[WC] rocksalt LuN (001), 11.9 Å thick film (remark: doubtful: it includes the strain energy of another functional's geometry): γ_surf = 1.31 J/m^2
[DFT (LDA)] WSSe [P-6m2, no. 187], Bi substituting for Se (site 2 of 2), 1 in every 16 substituted (remark: doubtful: the moment doesn't fit the electron count, so bands are partly filled on this k-mesh): net spin magnetic moment per cell = 0.658 μB, largest local spin magnetic moment μ_spin = 0.068 μB
[vdW-DF-cx] SnPtS2Se2 [Pm], sheet, 2 layers (remark: doubtful): valence band maximum below the vacuum level = 6.03 eV
[DFT-PBE] AlNb (11-20) [P-6m2, no. 187], 7.3 Å thick film (remark: doubtful): N(E) within ~0.2 eV of E_F = 0.845 states/eV per atom
[DFT-PBE] ZnCdMgTe3 (11-20) [P3m1, no. 156], 4.5 Å thick film: γ_surf = 0.19 J/m^2
[PET-MAD-S 1.6 (machine-learned potential)] Ta6C2N [P312, no. 149], neutral N self-interstitial, 27 atoms per supercell, pure elements as reference: formation enthalpy = -1.22 eV
[DFT (r2SCAN)] rocksalt TiN [Fm-3m, no. 225], neutral O interstitial defect, 32 atoms/cell (remark: doubtful: the k-mesh, or the interpolation on it, may be too coarse): N(E) within ~0.4 eV of E_F = 0.403 states/eV per atom
[DFT-PBEsol] Al2NiPt (110) [Pmmm, no. 47], 10.6 Å thick film: work function = 4.88 eV
[DFT (r2SCAN)] NiTa2S5 [Cmcm, no. 63], 2D sheet, number of layers: 2: work function = 5.56 eV
[SevenNet-l3i5 (machine-learned potential)] MnP-type CrP: formation enthalpy = -0.61 eV/atom [lab value: formation enthalpy -124 kJ/mol (give or take 0.044, at 298 K, by chemical transport)]
[DFT-PBEsol] hexagonal MoP: N(E) within ~0.2 eV of E_F = 0.384 states/eV per atom, ⟨v_F⟩ = 6.316 10⁵ m/s
[DFT-PBE] Mg3SiO5 [P4/nmm, no. 129]: cell volume per atom = 10.7 Å^3/atom
[r2SCANh] 2H-WSe2 [P6_3/mmc, no. 194], neutral Se vacancy defect, 24 atoms/cell: theoretical widest DOS gap near the Fermi level E_F = 1.112 eV, theoretical ε(lowest unoccupied) − ε(highest occupied) = 1.112 eV [lab value: undoped WSe2 (layer-type, P63/mmc): band gap 1.2 eV]
[DFT (LDA)] fcc Ni (110), 14.7 Å thick film: N(E) within ~0.2 eV of E_F = 1.829 states/eV per atom, DOS spin polarization near E_F = -80.41 %, largest local spin magnetic moment μ_spin = 0.735 μB
[HSE06@PBE] ordered Mg0.5Cd0.5Te (11-20) [P3m1, no. 156], 4.6 Å thick film: theoretical electronic band gap = 3.25 eV
[DFT-PBEsol] TiBaO3 [C222_1, no. 20]: unit-cell parameter a = 5.709 Å, lattice parameter b = 9.850 Å, cell parameter along the c axis = 13.90 Å
[PET-OMat-S (machine-learned potential)] ordered Ta0.5Nb0.5Co3 [P4/mmm, no. 123]: incompressibility = 212 GPa
[PET-OMat-S (machine-learned potential)] Si2GeN4 [P1, no. 1], neutral N vacancy defect (site 9 of 16), 28 atoms per supercell, pure elements as reference: formation enthalpy = 4.01 eV
[DFT-PBE] half-Heusler SnAuMg, neutral Mg vacancy defect, 24 atoms per supercell, pure elements as reference: formation enthalpy = 1.73 eV
[DFT-PBEsol] ordered Ga0.5Al0.5As0.5P0.5 [Cm, no. 8]: formation enthalpy = -0.43 eV/atom
[PBE+D3(BJ)] cubic ZnIn2S4 [Fd-3m], neutral S vacancy, 28-atom cell, from the pure elements (remark: doubtful: it includes the strain energy of another functional's geometry): formation enthalpy = 2.81 eV
[DFT (LDA)] ZrSeTe [P3m1] (remark: doubtful: it includes the strain energy of another functional's geometry): formation enthalpy = -1.13 eV/atom
[PBE+D3(BJ)] In4TeSe2S [P3m1], Sb substituting for Se (site 2 of 2), 1 in 8: unit-cell parameter a = 4.120 Å, cell parameter along the c axis = 16.39 Å, doped-site bond distance d_avg, averaged over the 3 nearest neighbours = 2.773 Å, ΔV_atom/V_atom = 0.739 %
[DFT-PBEsol] ordered PtGe0.5Si0.5 (010) [P2_1/m, no. 11], 3.6 Å thick film (remark: doubtful): N(E_F) = 0.754 states/eV per atom
[DFT-PBE] Fe2CrInO4Cl4, 2D sheet (remark: not the ground state): mean NN distance = 2.117 Å, thickness between the outermost atoms = 5.432 Å, unit-cell parameter a = 3.734 Å, lattice parameter b = 6.866 Å, average distance between Cr and its 4 nearest neighbours = 1.911 Å, average distance between Fe and its 4 nearest neighbours = 2.122 Å
[HSE06@PBE] Cd2MgTe3 [Imm2, no. 44]: theoretical electronic band gap = 2.02 eV
[DFT-PBEsol] MgIr2Si [Fm-3m]: N(E) within ~0.2 eV of E_F = 0.391 states/eV per atom, ⟨v_F⟩ = 3.211 10⁵ m/s
[DFT (r2SCAN)] TiSb2 (101) [I4/mcm, no. 140], 8.7 Å thick film: work function = 4.19 eV
[DFT-PBEsol] PbCdLa3Ca3 [R-3m, no. 166]: incompressibility = 33 GPa
[DFT-PBEsol] SnNiAg2 [P4/nmm, no. 129]: incompressibility = 120 GPa
[PET-OMat-S (machine-learned potential)] ordered Zr0.5Ti0.5Si [Pmc2_1, no. 26]: cell volume per atom = 16.5 Å^3/atom
[hybrid DFT (HSE06)] Sn3SeTe2 [P-3m1], neutral Se interstitial, 24-atom cell (remark: doubtful: the k-points may have missed a band edge, or a crossing of bands): theoretical ε(lowest unoccupied) − ε(highest occupied) = 0.105 eV